SnGe₅ (P3m1), neutral hydrogen at an interstitial site (Hᵢ), Ge-rich environment, 24 atoms per supercell; PBE; formation energy 1.22 eV
CrAsBr (P3m1), 2D slab, 4-layer; LDA; largest spin moment on one atom 2.538 μB
NbW₃Te₈ (Pm); PBE+D3(BJ); density of states within about 0.4 eV of the Fermi level 0.313 states/eV per atom
CuPt-ordered InGaSb2 (R3m), (11-20) surface, 8.9 Å film; HSE06; ionization potential 4.92 eV
ordered In₀.₅Ga₀.₅Se, 2D slab; r2SCAN; lattice constant a 3.892 Å; lattice constant b 10.55 Å; height between the outermost atoms 3.264 Å
NbPt2 (Immm), (010) surface, 9.9 Å film; PBEsol; mean distance to the nearest neighbour 2.741 Å; distance between the film's outermost nuclei 7.907 Å; shortest distance between two atoms 2.702 Å
InSi19C20 (R3m); AM05 (remark: doubtful: the moment doesn't fit the electron count, so bands are partly filled on this k-mesh); calculated widest gap near the Fermi level 1.452 eV; calculated gap between filled and empty levels 0.000 eV
AlH3 (Pnnm), (010) surface, 11.0 Å film; LDA (remark: doubtful: it includes the strain energy of another functional's geometry); surface energy 0.58 J/m²
GeSi₂O₆ (C2), neutral oxygen vacancy (V_O) (site 3 of 3), 36-site supercell; PBE; mean outward shift of the defect site's first shell of neighbours -0.278 Å; largest shift of a host atom 0.596 Å
ordered W₀.₅Mo₀.₅Si₂, thin (100)-oriented layer, ~8 Å thick ({001} of the parent tetragonal lattice), outermost Si replaced by Al; PBE; mean distance to the nearest neighbour 2.605 Å; height between the outermost atoms 6.613 Å; distance from a replaced site to the nearest atom of the rest of the film 2.631 Å
Cd₅HgSe₃Te₃ (Cm); PBEsol; shortest distance between two atoms 2.623 Å
Al3Ni2 (R-3m); PET-OMat-S (machine-learned potential); formation energy -0.35 eV per atom [experiment: Al3Ni2 (hexagonal, P-3m1): formation enthalpy = -282.4 kJ/mol (298 K)]
As (Cmce), sheet, 1 layer; PBE+D3(BJ); electron affinity 3.80 eV
ordered ZnS₀.₄Se₀.₄Te₀.₂(100) surface (Imm2), 4.0 Å thick film; PBEsol; calculated band gap 1.86 eV
InGaN2 (I-42d); HSE06@PBE; calculated smallest direct gap 1.274 eV [experiment: In0.5Ga0.5N (alloy, wurtzite, P63mc): band gap = 1.75 eV (film, 295 K, optical absorption)]
Ru3Al (Immm), (010) surface, 8.6 Å film; optB88-vdW; density of states within about 0.2 eV of the Fermi level 1.078 states/eV per atom